Computed values

crystal, symmetry, case, theory, remark, result, measured
orthorhombic SrPbNd4O8, "Amm2, no. 38", -, r2SCAN, doubtful, hole mass (harmonic mean over directions) 5.982 m_e, -
Rb2CoC2O6, Fdd2, -, PBE+U, -, net magnetic moment 0.00 μB per atom, -
cubic KCdCl3, "Pm-3m, no. 221", -, SevenNet-l3i5 (machine-learned potential), -, volume 29.1 Å³ per atom, -
Mo4SeS, P3m1, -, r2SCAN+rVV10, -, density of states within about 0.4 eV of the Fermi level 0.772 states/eV per atom, -
rhombohedral Sc2CN, "R-3m, no. 166", -, PET-OMat-S (machine-learned potential), -, elastic constant C44 105.3 GPa; Poisson's ratio (Hill average) 0.307; longitudinal speed of sound in a polycrystal 8.468 km/s; transverse speed of sound in a polycrystal 4.471 km/s; elastic Debye temperature 646.4 K, -
monoclinic RbAgBi2O4, "C2, no. 5", -, PBE, -, density 5.523 g/cm³; mean distance to the nearest neighbour 2.167 Å; lattice constant a 8.461 Å; lattice constant b 10.46 Å; lattice constant c 6.035 Å; β of the conventional cell 130.5 °, -
hexagonal ZrTiN2, "P-6m2, no. 187", "+1.5% biaxial strain in the (0001) plane, other dimensions held", PET-OMAD-S (machine-learned potential), -, lowest optical phonon at the zone centre (negative if imaginary) 188.4 cm⁻¹, -
orthorhombic KNaNiF4, "Fmm2, no. 42", "-1.5% biaxial strain in the (001) plane, other dimensions held", PBE, -, mean electron effective mass 8.01 electron masses, -
trigonal ScGaN2, "P3m1, no. 156", on the lattice of InGaN2, PBEsol, -, lowest optical phonon at the zone centre (negative if imaginary) 137.2 cm⁻¹, -
trigonal GeSi3C3Sn, "P3m1, no. 156", -, PBE+D3(BJ), -, formation energy 0.29 eV per atom, -
trigonal InGaAlSb3, "P3m1, no. 156", -, PBEsol, -, formation energy -0.08 eV per atom, -
monoclinic Ge2Sc2STe4, "Cm, no. 8", -, r2SCAN, -, formation energy -0.84 eV per atom, -
MgS2, R-3m, -, GW (G₀W₀@PBE), -, calculated smallest direct gap 2.522 eV, -
monoclinic Cd3SeTe2, "Cm, no. 8", -1% uniaxial strain along [001], PBEsol, -, lattice constant a 14.93 Å; lattice constant b 4.524 Å; lattice constant c 12.54 Å; density 5.799 g/cm³; mean distance to the nearest neighbour 2.723 Å; shortest distance from Se to its first shell of neighbours 2.641 Å, -
trigonal GaAlBN3, "P3m1, no. 156", at 1.5 GPa, PBE, -, hole mass (harmonic mean over directions) 0.676 m_e, -
VReS4, -, "two-dimensional (2D) nanosheet, -2% biaxial strain in its plane", HSE06, -, electron affinity 4.10 eV, -
orthorhombic BaPbTi2O6, "Pmm2, no. 25", -1% uniaxial strain along [001], PBEsol, -, "energy relative to the unstrained cell 0.275 meV/atom; uniaxial stress, positive in tension -0.602 GPa", -
WMoO6, P4/mmm, -, PET-OMat-S (machine-learned potential), without LO-TO splitting, highest zone-center phonon frequency 910 cm⁻¹, -
cubic Ba2BiTaS6, "Fm-3m, no. 225", -, PBEsol, -, hole mass (harmonic mean over directions) 0.569 m_e, -
galena (PbS), "Fm-3m, no. 225", +0.75% uniaxial strain along [001], PBEsol, -, volume 25.9 Å³ per atom, "unstrained PbS (Fm-3m): volume = 26.06 Å³/atom (250 K, diffraction)"
WMoCo6, P-6m2, +3% uniaxial strain along [11-20], SevenNet-0 (machine-learned potential), -, volume 11.7 Å³ per atom, -
hexagonal RbMn3TaO9, "P-6c2, no. 188", -, PBE+U, -, "calculated gap between filled and empty bands at the mesh's k-points, which can be wider than the band gap (0 if under 0.1 eV) 0.44 eV", -
monoclinic Ti3GeO8, "Cm, no. 8", -3% biaxial strain in the (100) plane, GFN1-xTB (tight binding), doubtful, mean electron effective mass 2.48 electron masses, -
Ge7Si5, Cm, -, HSE06@PBE, -, calculated smallest direct gap 0.698 eV, -
cubic Fe3S4, "Fd-3m, no. 227", -, r2SCAN+rVV10, doubtful: it includes the strain energy of another functional's geometry, formation energy -0.47 eV per atom, -
SmCo4Cd2, Fmmm, -, PBE, -, lattice constant a 7.882 Å; lattice constant b 11.03 Å; lattice constant c 11.12 Å, -
orthorhombic Fe3CoNi8, "Pmmm, no. 47", -, LDA, -, net magnetic moment 1.21 μB per atom, -
Ge2NCl, -, two-dimensional (2D) nanosheet, PBE, -, ionization potential 4.68 eV, -
CsBaClI2, Pmmm, on the lattice of CsPbClI2, PBEsol, -, mean distance to the nearest neighbour 3.234 Å; mean distance from the Ba site to its 2 nearest neighbours 2.772 Å, -
monoclinic Mo4As3P, "C2, no. 5", +1% biaxial strain in the (100) plane, LDA, -, "density of states within about 0.2 eV of the Fermi level 0.677 states/eV per atom; energy relative to the unstrained cell 4.026 meV/atom; mean in-plane stress, positive in tension 4.301 GPa", -
trigonal NbSi5C6, "P3m1, no. 156", -, GFN1-xTB (tight binding), -, volume 11.7 Å³ per atom, -
trigonal MnFeCo4Ni2, "P3m1, no. 156", "+2% biaxial strain in the (0001) plane, other dimensions held", PET-OMat-S (machine-learned potential), -, "energy relative to the unstrained cell 11.79 meV/atom; mean in-plane stress, positive in tension 8.136 GPa", -